{"formula": "In2SrCl2Br2", "sg": "C2/m", "xc": "rVV10", "remark": "without LO-TO splitting", "highest zone-center phonon [cm-1]": 202}
{"formula": "palmierite-type V2Sr3O8", "xc": "DFT-r2SCAN", "remark": "without LO-TO splitting", "highest zone-center phonon [cm-1]": 900}
{"formula": "tetragonal Bi3Sn4Cs", "sg": "P4/mmm", "xc": "AM05", "remark": "without LO-TO splitting", "highest zone-center phonon [cm-1]": 140}
{"formula": "tetragonal NiCu2Mo", "sg": "P4/mmm", "case": "fixed MoRu2Ni cell", "xc": "HSE12s", "remark": "without LO-TO splitting", "highest zone-center phonon [cm-1]": 261}
{"formula": "hexagonal IrAuO2", "sg": "P6_3/mmc", "xc": "SG4", "remark": "without LO-TO splitting", "highest zone-center phonon [cm-1]": 646}
{"formula": "tetragonal ZrSc2MgN4", "sg": "I-42m", "xc": "PBE0", "remark": "without LO-TO splitting", "highest zone-center phonon [cm-1]": 709}
{"formula": "hexagonal GaAgSc", "sg": "P-6m2", "case": "ε_[1-100] = +0.75%, uniaxial", "xc": "HISS", "remark": "without LO-TO splitting", "highest zone-center phonon [cm-1]": 216}
{"formula": "tetragonal AlCdIr2", "sg": "P4/mmm", "case": "fixed Ir2ZnAl cell", "xc": "DFT-HSE06", "remark": "without LO-TO splitting", "highest zone-center phonon [cm-1]": 414}
{"formula": "rhombohedral ScFeF6", "sg": "R-3", "xc": "MACE-MPA-0 (machine-learned potential)", "remark": "without LO-TO splitting", "highest zone-center phonon [cm-1]": 602}
{"formula": "orthorhombic Nb2MgCaB8", "sg": "Immm", "xc": "DFT-r2SCAN", "remark": "without LO-TO splitting", "highest zone-center phonon [cm-1]": 875}
{"formula": "orthorhombic Nb", "sg": "Fddd", "case": "at 6 GPa", "xc": "GFN1-xTB (tight binding)", "remark": "without LO-TO splitting", "highest zone-center phonon [cm-1]": 190}
{"formula": "triclinic AuBr3", "sg": "P-1", "case": "at 3 GPa", "xc": "rVV10", "remark": "without LO-TO splitting", "highest zone-center phonon [cm-1]": 230}
{"formula": "cubic double perovskite TaAlSr2O6", "case": "(110) in-plane biaxial strain of +2%", "xc": "DFT-r2SCAN", "remark": "without LO-TO splitting", "highest zone-center phonon [cm-1]": 837}
{"formula": "hexagonal LiLaO2", "sg": "P6_3/mmc", "xc": "DFT-r2SCAN", "remark": "without LO-TO splitting", "highest zone-center phonon [cm-1]": 866}
{"formula": "rhombohedral Mg3BeTeS3", "sg": "R3m", "xc": "GAM", "remark": "without LO-TO splitting", "highest zone-center phonon [cm-1]": 465}
{"formula": "rhombohedral SnLa2MgO6", "sg": "R-3", "case": "uniaxially strained by +2.4% along [0001], zero transverse strain", "xc": "optPBE-vdW", "remark": "without LO-TO splitting", "highest zone-center phonon [cm-1]": 622, "measured": "unstrained SnLa2MgO6 (P21/c): highest zone-centre phonon 668.6 cm⁻¹ (powder, Raman)"}
{"formula": "rhombohedral ordered Cu3Te1.5Se0.5", "sg": "R3", "xc": "DFT-r2SCAN", "remark": "without LO-TO splitting", "highest zone-center phonon [cm-1]": 220}
{"formula": "tetragonal In2MgSe4", "sg": "I-42m", "xc": "WC", "remark": "without LO-TO splitting", "highest zone-center phonon [cm-1]": 286}
{"formula": "Sr3BN3", "sg": "P4/mmm", "xc": "PET-MAD-S 1.6 (machine-learned potential)", "remark": "without LO-TO splitting", "highest zone-center phonon [cm-1]": 1654}
{"formula": "orthorhombic MgSe", "sg": "Pmmn", "xc": "PET-OMAD-S (machine-learned potential)", "remark": "without LO-TO splitting", "highest zone-center phonon [cm-1]": 328}
{"formula": "rhombohedral InZnF6", "sg": "R-3", "case": "+1.8% shear, axes [0001] and [1-100]", "xc": "DFT-PBEsol", "remark": "without LO-TO splitting", "highest zone-center phonon [cm-1]": 537}
{"formula": "monoclinic Zn2Pb3STe4", "sg": "Cm", "xc": "PET-MAD-S 1.6 (machine-learned potential)", "remark": "without LO-TO splitting", "highest zone-center phonon [cm-1]": 276}
{"formula": "orthorhombic IrLaSr", "sg": "Cmcm", "xc": "DFT-PBEsol", "remark": "without LO-TO splitting", "highest zone-center phonon [cm-1]": 130}
{"formula": "tetragonal Au2RhLu", "sg": "P4/mmm", "case": "fixed ScRhAu2 cell", "xc": "DFT-r2SCAN", "remark": "without LO-TO splitting", "highest zone-center phonon [cm-1]": 185}
{"formula": "SnWS4", "sg": "P2/m", "xc": "BEEF-vdW", "remark": "without LO-TO splitting", "highest zone-center phonon [cm-1]": 345}
{"formula": "orthorhombic In2Ba2O5", "sg": "Ima2", "case": "ε_[100] = -1.2%, uniaxial", "xc": "DFT-r2SCAN", "remark": "without LO-TO splitting", "highest zone-center phonon [cm-1]": 637}
{"formula": "tetragonal ZnSiN2", "sg": "I-42d", "case": "ε_biax = +2% in the (110) plane, all other strains zero", "xc": "HISS", "remark": "without LO-TO splitting", "highest zone-center phonon [cm-1]": 897}
{"formula": "tetragonal Cu5AgAl2", "sg": "P4/mmm", "xc": "PET-OMat-S (machine-learned potential)", "remark": "without LO-TO splitting", "highest zone-center phonon [cm-1]": 282}
{"formula": "B2 AlRh", "sg": "Pm-3m", "case": "ε_[110] = -2%, uniaxial", "xc": "DFT-r2SCAN", "remark": "without LO-TO splitting", "highest zone-center phonon [cm-1]": 311}
{"formula": "Mg6TiO8", "sg": "Fm-3m", "case": "-1.5% uniaxial strain along [001]", "xc": "DFT (LDA)", "remark": "without LO-TO splitting", "highest zone-center phonon [cm-1]": 671}
{"formula": "rhombohedral Ca3SiO5", "sg": "R3m", "case": "ε_[0001] = -0.5%, uniaxial", "xc": "DFT-r2SCAN", "remark": "without LO-TO splitting", "highest zone-center phonon [cm-1]": 976}
{"formula": "trigonal Pt2HfSe5Te", "sg": "P3m1", "case": "(0001) in-plane biaxial strain of -0.8%", "xc": "r2SCAN+D3(BJ)", "remark": "without LO-TO splitting", "highest zone-center phonon [cm-1]": 232}